MACE-MPA-0 (machine-learned potential) run on RuPtCoNi2Al3 (R3m), 1 + 1 superlattice finished: formation energy per atom = -0.53 eV per atom
PBEsol run on NbVRu3Ge2 (R3m), 1 + 1 superlattice finished: formation energy per atom = -0.40 eV per atom
r2SCAN run on PdAg2Au2 (Pmmm), 1 + 1 superlattice finished: formation energy per atom = -0.11 eV per atom
MACE-MPA-0 (machine-learned potential) run on TaPt3 (P-6m2) finished: formation energy per atom = -0.32 eV per atom
PBEsol run on PtPdNiGa (Pmmm) finished: formation energy per atom = -0.43 eV per atom
PET-OMat-S (machine-learned potential) run on Y6ZnCdN2 (P4/mmm), 1 + 1 superlattice finished: formation energy per atom = -0.79 eV per atom
MACE-MPA-0 (machine-learned potential) run on FeCo2Al (Fm-3m) finished: formation energy per atom = -0.34 eV per atom; vs experiment: FeCo2Al (alloy, Pm-3m): formation enthalpy = -90 kJ/mol (298 K, high-temperature direct synthesis calorimetry)
PET-OMAD-S (machine-learned potential) run on BaSrCd2Bi2H2 (P4mm), 1 + 1 superlattice finished: formation energy per atom = -0.51 eV per atom